DFT results

GGA-PBEsol predicts that HfWTi3C5 [R3m] (at 2 GPa) has an atomic volume of 10.3 Å³/atom.

GGA-PBEsol predicts that Ca2AlBiO6 [Fm-3m] has an atomic volume of 12.0 Å³/atom.

vdW-DF-cx gives NbTaTe [P4mm, tetragonal] an atomic volume of 21.5 Å³/atom.

HSE06 hybrid DFT gives rhombohedral BiAgSe2 [R-3m, rhombohedral] (at 1.5 GPa) an atomic volume of 24.3 Å³/atom. In the lab, BiAgSe2 (R-3m) at ambient pressure shows a volume of 24.77 Å³/atom (diffraction).

rev-vdW-DF2 gives CuAl2-type Mo2B an atomic volume of 12.1 Å³/atom. When Mo2B (I4/mcm) is measured, the volume is 12.15 Å³/atom (diffraction).

HSE06 hybrid DFT predicts that Pt10PbSi [Pmmm] has an atomic volume of 15.5 Å³/atom.

SevenNet-0+D3(BJ) (machine-learned potential) predicts that ZnAg2Ba2O2S2 [I4/mmm, tetragonal] has an atomic volume of 18.6 Å³/atom.

r2SCAN meta-GGA predicts that CoNi2Se4 [C2/m] (-0.5% biaxial strain in the (010) plane) has an atomic volume of 16.2 Å³/atom.

PET-MAD-S 1.6 (machine-learned potential) gives Li2Ba2STeF2 [P4mm, tetragonal] an atomic volume of 22.3 Å³/atom.

PBEsol+D3(BJ) gives ordered Mg0.5Cd0.5Te [P-4m2, tetragonal] an atomic volume of 33.1 Å³/atom.

r2SCAN meta-GGA gives CaAuGa6 [P4/mmm] (-3% biaxial strain in the (001) plane) an atomic volume of 19.2 Å³/atom.

PET-MAD-S 1.6 (machine-learned potential) predicts that Ba2PtPdPb4 [Amm2] has an atomic volume of 29.1 Å³/atom.

HSE06+D3(BJ) predicts that C10H6Cl2AuI4N2 [P-1, triclinic] (-1% biaxial strain in the (001) plane) has an atomic volume of 17.2 Å³/atom.

r2SCAN meta-GGA gives AuRuP [F-43m, cubic] an atomic volume of 15.4 Å³/atom.

SevenNet-l3i5 (machine-learned potential) gives NbBi2CaO6 [R3, rhombohedral] an atomic volume of 15.1 Å³/atom.

EAM (force field) predicts that Pt3Pd2Co4Fe [Pmm2, orthorhombic] has an atomic volume of 12.9 Å³/atom.

r2SCAN meta-GGA gives SnPb3SeTe2S [Fmm2, orthorhombic] an atomic volume of 31.3 Å³/atom.

SCAN+rVV10 gives MnTe2 [R-3m] an atomic volume of 26.3 Å³/atom. Experimentally, MnTe2 (Pa-3) has a volume of 27.89 Å³/atom (diffraction).

GFN1-xTB (tight binding) predicts that hexagonal close-packed Ru has an atomic volume of 14.1 Å³/atom. As measured, it has a volume of 13.57 Å³/atom (diffraction).

HSE06 hybrid DFT predicts that CuZn7O8 [P4/mmm, tetragonal] has an atomic volume of 9.7 Å³/atom.

HSE12s gives RuTiSi [Pnma, orthorhombic] (-2% uniaxial strain along [010]) an atomic volume of 14.1 Å³/atom. When unstrained RuTiSi (Ima2) is measured, the volume is 14.16 Å³/atom (diffraction).

optB88-vdW predicts that rutile-type WO2 has an atomic volume of 11.3 Å³/atom. As measured, WO2 (P21/c) has a volume of 11.09 Å³/atom (diffraction).

SevenNet-0 (machine-learned potential) predicts that Ag3AuY2 [P4mm, tetragonal] has an atomic volume of 21.7 Å³/atom.

r²SCAN+rVV10 predicts that C26H18N4Ni [Cmc2_1, orthorhombic] (at 6 GPa) has an atomic volume of 7.5 Å³/atom. Experimentally, C26H18N4Ni (Cmc21) at ambient pressure has a volume of 9.38 Å³/atom (150 K, diffraction).